Calculated properties

PET-OMAD-S (machine-learned potential) gives a (100)-oriented surface of CaHOF (Pmn2_1) (slab thickness = 5.3 Å) a surface energy per unit area of 0.86 J m⁻².
optB86b-vdW gives the (101) surface of PdNi2Al3 (P4/mmm) (8.3 Å film) a density of states within about 0.2 eV of the Fermi energy of 0.529 states/eV per atom.
HSE06+D3(BJ) predicts that a 2D sheet of PtHfSe3Te (C2/m) (1-layer) (remark: doubtful) has a calculated bandgap energy of 0.44 eV.
PET-OMAD-S (machine-learned potential) predicts that NaAuCo2O4 (C2/m) has a max. Γ phonon freq. (computed cell) of 646.2 cm-1.
r²SCAN+SOC predicts that TaWIr6 intermetallic (P-6m2) has a density of states within about 0.4 eV of the Fermi energy of 0.428 states/eV per atom.
PET-OMAD-S (machine-learned potential) gives a (110)-oriented surface of MgZr2Pt intermetallic (P4mm) (slab thickness = 11.7 Å) a surface energy per unit area of 1.45 J m⁻².
r²SCAN predicts that ScAg4 (I4/m) has an a of 6.607 Å, a lattice parameter c of 4.064 Å, a density of 8.918 g/cc, a mean distance to the closest neighbouring atom of 2.912 Å and a minimum atomic pair distance r_min of 2.910 Å. In experiments on ScAg4 (I4/m), a = 6.574, c = 4.069 Å (diffraction).
PET-OMat-S (machine-learned potential) gives a Sb_Ge center in Mn3GeC (R-3m) (substitution level 1/7) a substitution energy of 0.57 eV.
PET-OMat-S (machine-learned potential) gives CoAgCu4 (P4mm) a bulk modulus B of 136 GPa.
GGA-PBEsol gives a (10-10)-oriented surface of GdCuIn intermetallic (P-62m) (slab thickness = 12.8 Å) a density of states within about 0.2 eV of the Fermi energy of 0.943 states/eV per atom, a DOS spin polarization near E_F of -29.54 % and a maximum atom-resolved spin moment of 7.050 μB.
LDA gives a 2D sheet of ordered W0.5Mo0.5S2 (Cmm2) (3 monolayers) a VBM depth below vacuum of 5.53 eV.
DD-r²SCANH predicts that a Si_Ge^{0} center in Si6C5Ge (C222) (calculated in a cell of 48 atoms) has a calculated largest E_g near the Fermi energy of 1.062 eV and a calculated ε(lowest unoccupied) − ε(highest occupied) of 1.062 eV.
HSE gives a neutral Au vacancy in Ti3AuN2 (P63/mmc) (48-atom cell) a density of states within about 0.4 eV of the Fermi energy of 0.416 states/eV per atom.
r²SCAN gives a (110)-oriented surface of Hf2VPt intermetallic (P4/mmm) (slab thickness = 9.2 Å) a total magnetic moment per atom of 0.63 Bohr magnetons per atom.
HSE predicts that a (11-20)-oriented surface of LiSrP (lithium strontium phosphide) (P-6m2) (slab thickness = 10.6 Å) has an E_vac − E_CBM of 2.37 eV.
rVV10 predicts that Al substituting for Mn in MnTe2 (Cmcm) (1 in 8) has an a of 3.920 Å, a b lattice parameter of 6.632 Å, a lattice parameter c of 12.45 Å, an average bond length at the dopant site (6 nearest neighbors) of 2.821 Å and a relative change in volume per atom of 1.292 %.
HSE gives a Ta_Nb center in NbW6Mo intermetallic (Cmmm) (substitution level 1/4) a substitution energy of -0.12 eV.
MACE-MPA-0 (machine-learned potential) gives a v_Te^{0} center in a sheet of ordered NiTe0.5Se1.5 (36 atoms per supercell, pure elements as reference) a defect formation enthalpy ΔH_f of 0.57 eV.
SevenNet-0 (machine-learned potential) gives TaFeGe (P-62m) a bulk modulus B of 192 GPa.
LDA predicts that TiTaNbMo6 intermetallic (P312) has a density of states within about 0.4 eV of the Fermi energy of 0.721 states/eV per atom.
r²SCAN+D4+SOC gives a (100)-oriented surface of SrAg2Bi2 intermetallic (P4/nmm) (slab thickness = 7.1 Å) a density of states within about 0.2 eV of the Fermi energy of 0.381 states/eV per atom.
r²SCAN gives ordered In0.625Ga0.375 (Fmmm) (remark: doubtful: the cell and its end members may not have kept one structure) a ΔE_mix vs. I4/mmm In and I4/mmm Ga of 40.80 meV/atom.
SevenNet-l3i5 (machine-learned potential) gives Ge substituting for Ga (next to 1 As and 3 P) in InGa3P3As (Amm2) (1 in 12) a substitution energy of 0.81 eV.
vdW-DF-cx gives a Co_Ni center in SrNiGe3 (strontium nickel germanide) (I4mm) (substitution level 1/5) (remark: doubtful: it includes the strain energy of another functional's geometry) a substitution energy of 0.23 eV.
r²SCAN gives a Li_Al^{0} center in LiZn2AlO4 (lithium zinc aluminum oxide) (I-42m) (calculated in a cell of 40 atoms) an avg. 1NN radial relaxation around the defect (+ outward, − inward) of 0.163 Å and a maximum displacement of a host atom from its unrelaxed position of 0.166 Å.
PET-OMAD-S+D3(BJ) (machine-learned potential) gives ordered Ir2Te0.75S2.25 (P1) a bulk modulus B of 179 GPa.
GW (G₀W₀@r²SCAN) predicts that a W_Ge center in GeSe2 (I-42d) (substitution level 1/10) has a calculated ε(lowest unoccupied) − ε(highest occupied) of 1.206 eV.
GGA-PBEsol predicts that a (0001) film of HfSi2 (about 11 Å thick, with Zr for the outermost Hf) has a workfunction of 3.47 eV.
SOGGA gives the (010) surface of FePd5 (Cmmm) (22.9 Å film) a density of states within about 0.2 eV of the Fermi energy of 0.950 states/eV per atom, a DOS spin polarization near E_F of -31.04 % and a maximum atom-resolved spin moment of 3.296 μB.
PBEsol+DMFT predicts that PdNiCuSn (Pmmm) has a largest paramagnetic-state d-shell local moment at long times of 0.077 μB and an instantaneous d-shell moment (maximum over sites) of 0.966 μB.
HSE predicts that Ni4MnSi2Ge4 (I-42m) has a calculated bandgap energy of 0.00 eV.
GGA-PBEsol predicts that a Bi_Sb^{0} center in Ge2BiSbSe5 (Cm) (36 atoms per supercell, pure elements as reference) has a defect formation enthalpy ΔH_f of -0.21 eV.